DFT results

WGeSi (I4mm), +2% biaxial strain in the (001) plane by LAK → DOS within ~0.2 eV of EF 0.094 states/eV per atom
Sc3InAl2N6 (Amm2, No. 38) by PET-MAD-S 1.6 (machine-learned potential) → volume per atom 12.4 Å³/atom
alpha-WO3 (P4/ncc, No. 130) by GLLB-SC → calculated smallest valence-to-conduction band gap at the same k-point 2.636 eV [experiment: WO3 (P21/c): smallest direct gap 3.5 eV (direct optical gap, photoelectrochemical)]
rock-salt InN, -0.75% uniaxial deformation along [001] by DFT-r2SCAN → density 8.466 g/cm³, average distance from each atom to its closest neighbor 2.314 Å, distance from nitrogen to the closest atom in its first coordination shell 2.314 Å, d_max from N to its first coordination shell 2.337 Å, mean strain normal to the load axis 0.240 % [experiment: unstrained InN (wurtzite, P63mc): density 6.88 g/cm³ (300 K)]
LaFeAl2O6 (P4/mmm) by optB88-vdW → largest local spin magnetic moment μ_spin 3.886 Bohr magnetons
Sr2HfPbO6 (Fm-3m, No. 225) by DFT-r2SCAN → minimum optical phonon frequency ω_min at the Γ point (imaginary modes negative) -185.3 1/cm
VS (Cmcm, No. 63), in the unit cell of VSe by DFT-PBE → largest local spin magnetic moment μ_spin 2.777 Bohr magnetons
SnGeTe2 (Fd-3m) by LAK (remark: doubtful: it includes the strain energy of another functional's geometry) → ΔHf 0.04 eV/atom
CaCu2Si2 (I4/mmm, No. 139), at 8 gigapascals by DFT-PBE → DOS within ~0.2 eV of EF 0.289 states/eV per atom
SnS2, sheet, -1.6% uniaxial strain along a shortest lattice vector by HSE06@PBE → ionisation energy 7.28 eV
Ga5N2As3 (Imm2, No. 44), at 6 gigapascals by DFT (LDA) → volume per atom 16.2 Å³/atom
AlIn3SbP3 (R3m), on the lattice of AlIn3SbAs3 by PBE+D3 (remark: doubtful: the gap is so narrow that the bands may be crossed or inverted) → calculated smallest valence-to-conduction band gap at the same k-point 0.038 eV
Si5C3Ge2 (P3m1, No. 156) by SevenNet-l3i5 (machine-learned potential) (remark: without LO-TO splitting) → highest Γ-point phonon frequency 819 1/cm
Mo2SSe3, isolated sheet, uniaxial strain of +1.5% parallel to the shortest primitive vector by DFT-PBE (remark: doubtful) → EA 3.90 eV
wurtzite ZnSe (P6_3mc, No. 186), biaxial ε∥ = +1%, (0001) plane by DFT-PBE → volume per atom 23.8 Å³/atom [experiment: unstrained ZnSe (P63mc): volume 22.39 Å³/atom (diffraction)]
MgBi2TiO6 (R-3), +0.5% biaxial strain in the (0001) plane by DFT-PBEsol → unit-cell parameter a 5.662 Å, lattice constant c 13.29 Å, density 7.917 g/cm³, average distance from each atom to its closest neighbor 2.060 Å, distance from bismuth to the closest atom in its first coordination shell 2.380 Å, d_max from Bi to its first coordination shell 2.425 Å
cubic perovskite CsCdF3 (Pm-3m) by GW (G₀W₀@PBE) → calculated smallest valence-to-conduction band gap at the same k-point 7.477 eV
NaHg3 (Pm-3m, No. 221) by AM05 (remark: doubtful: the pseudopotential, basis or grid may have caused an error) → volume per atom 20.1 Å³/atom
ilmenite-type LiTaO3 (R-3, No. 148) by DFT-r2SCAN (remark: doubtful: it includes the strain energy of another functional's geometry) → ΔHf -2.88 eV/atom [experiment: LiTaO3 (rhombohedral, R3c): formation enthalpy -1416 kJ/mol (powder, 298 K, oxide melt solution calorimetry with thermochemical cycle)]
PdNiSi2 (P4mm) by DFT-PBEsol → unit-cell parameter a 3.220 Å, lattice constant c 4.899 Å, density 7.235 g/cm³, average distance from each atom to its closest neighbor 2.361 Å, distance from nickel to the closest atom in its first coordination shell 2.311 Å, d_max from Ni to its first coordination shell 2.785 Å
rock-salt SrSe, +2.4% uniaxial deformation along [001] by SevenNet-0 (machine-learned potential) → strain energy 3.866 meV/atom, applied uniaxial stress (σ > 0 for tension) 1.591 GPa
CdMg3S4 (P3m1, No. 156) by HSE06@PBE → calculated E_gap 3.16 eV
NiCo2AgAl2 (P-4m2, No. 115) by SevenNet-0 (machine-learned potential) (remark: without LO-TO splitting) → highest Γ-point phonon frequency 516 1/cm
Ti2N2FBr, isolated sheet by DFT-HSE06 (remark: doubtful) → EA 5.47 eV
MoAs (P6_3/mmc, No. 194) by DFT-r2SCAN → DOS within ~0.2 eV of EF 0.454 states/eV per atom
Fe2IrPd (P4/mmm, No. 123), biaxial ε∥ = +0.8%, (001) plane by DFT-PBE → calculated E_gap 0.00 eV
L10 FePd, NM calculation by DFT-r2SCAN → DOS within ~0.4 eV of EF 2.042 states/eV per atom
In4PAsSb2 (Pmm2, No. 25) by DFT-PBEsol → unit-cell parameter a 4.424 Å, b-axis length 4.424 Å, lattice constant c 12.48 Å, density 5.497 g/cm³, average distance from each atom to its closest neighbor 2.685 Å
CoPd2Au2Cu (Pm, No. 6) by PET-OMat-S (machine-learned potential) → minimum optical phonon frequency ω_min at the Γ point (imaginary modes negative) 63.26 1/cm
Ag5NiSn2 (Pm) by DFT-PBEsol → unit-cell parameter a 5.833 Å, b-axis length 4.641 Å, lattice constant c 10.14 Å, density 10.11 g/cm³, average distance from each atom to its closest neighbor 2.798 Å, lattice angle β of the conventional cell 90.67 degrees
TaVCN (R3m, No. 160), in the unit cell of TaNbCN by rVV10 → DOS within ~0.2 eV of EF 0.508 states/eV per atom, avg. Fermi velocity vF 3.994 10⁵ m/s
NbMnP (Pnma) by DFT-PBEsol → DOS within ~0.4 eV of EF 0.814 states/eV per atom, spin polarization near the Fermi level -40.00 %, largest local spin magnetic moment μ_spin 1.154 Bohr magnetons [experiment: ordered moment 1.2 μB (for Mn)]